Calculated properties

[r²SCAN] AgYSn2 (P4/mmm): cell volume per atom = 23.5 Å³/atom
[HSE] BaRh₂GaAs (I4mm, no. 107): cell volume per atom = 21.1 Å³/atom
[r2SCAN+D3(BJ)] Bi₃SbSe₂Te₄ (R3m, no. 160), uniaxial strain ∥ [11̄00]: -1.5%: cell volume per atom = 32.1 Å³/atom
[Stillinger-Weber (force field)] ordered ZnS₀.₅Se₀.₅ (I4̄2d, no. 122), under biaxial strain of +1% in the (110) plane: cell volume per atom = 21.7 Å³/atom
[SOGGA] ordered Nb₀.₇₅Ta₀.₂₅ (Fm3̄m, no. 225): cell volume per atom = 17.4 Å³/atom
[r2SCAN+D3(BJ)] Na₂HgSe₂ (I4/mmm, no. 139): cell volume per atom = 28.5 Å³/atom
[LAK] TiMoGe₄ (Cmmm, no. 65): cell volume per atom = 15.9 Å³/atom
[HSE] Au₄Si (I4̄2m, no. 121), uniaxial strain ∥ [110]: -4.5%: cell volume per atom = 17.8 Å³/atom
[HSE] CoGa2S4 (I-4): cell volume per atom = 21.2 Å³/atom
[GGA-PBEsol] WGeSi (P4/mmm, no. 123): cell volume per atom = 14.1 Å³/atom
[optB88-vdW] Y2Ga3Al3 (Pmmm): cell volume per atom = 19.5 Å³/atom
[r²SCAN] L12 TiPd₃ (Pm3̄m, no. 221): cell volume per atom = 14.7 Å³/atom; vs expt.: volume = 13.94 Å³/atom (diffraction)
[CHGNet 0.3.0 (machine-learned potential)] Cd2ZnSe3 (P3m1): cell volume per atom = 27.8 Å³/atom
[HSE] BaBi₂Al₂O₇ (R32, no. 155), under biaxial strain of +0.75% in the (0001) plane: cell volume per atom = 18.0 Å³/atom
[HSE] Rb2InBiBr4Cl2 (P1): cell volume per atom = 39.6 Å³/atom
[r2SCAN+rVV10] NiSiS₃ (C2/m, no. 12): cell volume per atom = 19.6 Å³/atom